Computed values

DFT-r2SCAN predicts that FeGe₃ [P-1] has a V/N of 15.8 Å3/atom.
r²SCAN+rVV10 gives MnAl₃₁Bi₁₆P₁₆ [C2] a V/N of 25.4 Å3/atom.
r²SCAN+rVV10 predicts that Y₂MoRu₃ [R-3m] has a V/N of 18.0 Å3/atom.
DFT-r2SCAN predicts that Nb₇Zn₆ [R-3m] has a V/N of 15.9 Å3/atom.
r²SCAN+rVV10 predicts that Ba2TiS4 [Pnma] has a V/N of 27.2 Å3/atom. In the lab, it shows a volume of 27.27 Å³/atom (diffraction).
DFT-r2SCAN gives Y₂IrGe₂ [C2/m] a V/N of 20.7 Å3/atom.
r²SCAN+rVV10 gives CaIrBe [P4/nmm] a V/N of 20.6 Å3/atom.
DFT-r2SCAN predicts that double perovskite barium magnesium tungstate [Fm-3m] has a V/N of 13.3 Å3/atom. As measured, Ba2MgWO6 (Fm-3m) has a volume of 13.32 Å³/atom (diffraction).